Computed values

Ge substituting for N (next to 3 Al and 1 Ga) in GaAlNP (Pm) (1 in 8) was studied in DFT (PBEsol), where its lattice parameter a equals 5.932 Å, its cell length b equals 3.522 Å, its unit-cell parameter c equals 6.073 Å, its mean dopant-site bond length (CN = 4) equals 2.400 Å and its relative change in mean atomic volume equals 4.111 %.

A neutral Ga vacancy in a sheet of Ga1 S1 (36-atom cell) was studied in PBE+D3(BJ), where its total magnetization of the cell equals 1 Bohr magnetons and its maximum local spin moment equals 0.159 Bohr magnetons.

A (100)-cut slab of O2 Si1 (about 8 Å thick, with Se for the outermost O) was studied in hybrid DFT (HSE06), where its computed band gap E_g equals 4.61 eV.

Within DFT (r2SCAN), tetragonal Al3 Cu1 La1 (I4mm, No. 107) is found to have an electronic DOS in a window of about ±0.2 eV centered on the Fermi energy of 0.265 states/eV per atom.

Within DFT (PBE), a Ge substitutional on Al in rhombohedral Al1 Ga3 O6 (R3, No. 146) (1 in 4) is found to have a lattice parameter a of 5.040 Å, a unit-cell parameter c of 13.60 Å, a mean dopant-site bond length (CN = 6) of 1.984 Å and a relative change in mean atomic volume of 2.264 %.

In the lab, Na1 S2 Y1 (R-3m) shows a band gap of 4.01 eV (doped, band edge in photoluminescence excitation). A neutral Na vacancy in rhombohedral Na1 S2 Y1 (R-3m, No. 166) (28-atom cell) was studied in mBJ, where its computed widest gap in the density of states around E_F equals 3.313 eV and its computed ε(lowest unoccupied) − ε(highest occupied) equals 0.000 eV.

Within DFT (PBEsol), the (001) surface of Ta2HfSi6 (C222) (19.9 Å film) is found to have a vacuum work function of 4.23 eV.

Within DFT (r2SCAN), a neutral Ge antisite on the Sn site (next to 3 Ge and 1 Sn) in triclinic Ge3 Sn1 (P1, No. 1) (24-atom cell) is found to have an average outward displacement of the defect's nearest neighbors of -0.117 Å and a largest host-atom relaxation distance of 0.142 Å.

Within PBE+D3, a (11-20)-oriented trigonal Al3 As2 P1 surface (P3m1, No. 156) (8.0 Å film) is found to have a conduction band minimum below the vacuum level of 4.09 eV.

Within DFT (PBEsol), a (001)-oriented NaCl-type GdN surface (12.2 Å film) is found to have a maximum local spin moment of 6.915 Bohr magnetons.

An isolated sheet of 1T-HfSe2 (1 layer) was studied in LAK, where its conduction band minimum below the vacuum level equals 4.82 eV.

A P substitutional on Ge (next to 1 Si and 3 Sn) in trigonal Ge3 Si1 Sn2 (P3m1, No. 156) (1 in 12) was studied in DFT (PBEsol), where its electronic DOS in a window of about ±0.4 eV centered on the Fermi energy equals 0.159 states/eV per atom.